Computed values

formula  symmetry  measured  method  remark  ΔEf [eV per atom]
B2 YCu  -  formation enthalpy = -39 kJ/mol, or -0.2 eV/atom  GGA-PBE  -  -0.3
Cd2Zn2SnGeO8  Pmm2  -  GGA-PBEsol  -  -1.5
ilmenite-type lithium tantalate  R-3  LiTaO3 (hexagonal, R3c): formation enthalpy = -1419.2 kJ/mol (298 K)  SevenNet-0 (machine-learned potential)  -  -2.7
Fe3Ni5B4  Pm  -  GGA-PBE  -  -0.2
tetragonal ordered Ba₂Hf₀.₅Zr₀.₅PbO₆  I4/mmm  -  GGA-PBEsol  -  -2.6
orthorhombic diruthenium phosphide  Pnma  -  GGA-PBE  doubtful: it includes the strain energy of another functional's geometry  -0.4
rhombohedral Pb₃Cd₂SeTe₄  R-3m  -  MACE-MPA-0 (machine-learned potential)  -  -0.4
trigonal CdZn₅S₃Se₃  P3m1  -  r2SCAN+D3(BJ)  doubtful: it includes the strain energy of another functional's geometry  -0.9